Calculated properties

- tetragonal CHN, at 4 GPa: HSE06+D3 mean atomic volume 10.3 Å³ per atom
- orthorhombic ScTaO4 (scandium orthotantalate) [#65]: rSCAN mean atomic volume 11.9 Å³ per atom
- cubic MoNi7 [#225], -4.5% biaxial strain in the (001) plane: MACE-MPA-0 (machine-learned potential) mean atomic volume 11.0 Å³ per atom
- GaAl5P5As [P3m1], -2.4% biaxial strain in the (0001) plane: GFN1-xTB (tight binding) mean atomic volume 20.9 Å³ per atom
- orthorhombic Ca2LaInS4 [#65]: DFT (r2SCAN) mean atomic volume 26.1 Å³ per atom
- rhombohedral CsICl6 [#148], -1.5% biaxial strain in the (0001) plane: PET-MAD-S 1.6 (machine-learned potential) mean atomic volume 31.4 Å³ per atom
- MnP-type nickel monosilicide [#62]: MACE-MPA-0 (machine-learned potential) mean atomic volume 12.1 Å³ per atom; vs measured: volume 12.10 Å³/atom (diffraction)
- orthorhombic Zr2NiPt [#26]: DFT (r2SCAN) mean atomic volume 18.0 Å³ per atom
- rhombohedral W6Cu7 [#166], +1% uniaxial strain along [1-100]: SevenNet-0 (machine-learned potential) mean atomic volume 13.3 Å³ per atom
- monoclinic Mo16AgAu [#12], -0.8% uniaxial strain along [100]: DFT-PBEsol mean atomic volume 15.6 Å³ per atom
- orthorhombic TaV2C [#63]: MACE-MPA-0 (machine-learned potential) mean atomic volume 12.0 Å³ per atom
- CsCl-type ThBi: hybrid DFT (HSE06) mean atomic volume 30.2 Å³ per atom